{"formula": "Cd1 S3 Zn2", "sg": "I-4m2", "case": "+0.75% biaxial strain in the (001) plane", "xc": "r2SCAN", "mean atomic volume [Å³/atom]": 21.5}
{"formula": "C1 Mo1 N2 Ti2", "sg": "I4/mmm", "xc": "PBEsol", "mean atomic volume [Å³/atom]": 9.6}
{"formula": "Al3AsSb2", "sg": "P3m1", "xc": "HSE06", "mean atomic volume [Å³/atom]": 27.1}
{"formula": "Cl1 I1 Na1", "sg": "P1", "xc": "PBEsol", "mean atomic volume [Å³/atom]": 31.7}
{"formula": "ordered GeS0.25Se0.5Te0.25", "sg": "Cmmm", "xc": "SevenNet-0 (machine-learned potential)", "mean atomic volume [Å³/atom]": 23.4}
{"formula": "Ni2SnPbO6", "sg": "R3", "xc": "MACE-MPA-0 (machine-learned potential)", "mean atomic volume [Å³/atom]": 11.9}
{"formula": "Cu2 Hg2 Mg1 Sr1", "sg": "P-3m1", "xc": "r2SCAN+SOC", "mean atomic volume [Å³/atom]": 21.4}
{"formula": "F6 Sr1 Ti1", "sg": "R-3", "xc": "r2SCAN", "mean atomic volume [Å³/atom]": 19.7}
{"formula": "CsCl-type RuAl", "case": "-2.4% uniaxial strain along [001]", "xc": "PBEsol", "mean atomic volume [Å³/atom]": 13.1, "experimental value": "unstrained RuAl (Pm-3m): volume 13.39 Å³/atom (diffraction)"}
{"formula": "Ga1 Mg1 Pd2", "sg": "P4/mmm", "xc": "HSE06", "mean atomic volume [Å³/atom]": 15.0}
{"formula": "SnSi3", "sg": "P-4m2", "case": "at 0.5 GPa", "xc": "r2SCAN", "mean atomic volume [Å³/atom]": 23.2}
{"formula": "Ni3InSnSe2", "sg": "R-3m", "xc": "HSE06", "mean atomic volume [Å³/atom]": 17.1}